Computed values

Experiment gives unstrained PbTiO3 (P4mm) a volume of 12.67 Å³/atom (158 K, diffraction). With PET-MAD-S 1.6 (machine-learned potential), we obtain for tetragonal PbTiO3 in P4mm (+1.6% equibiaxial strain in (001)) an atomic volume of 12.9 Å³ per atom.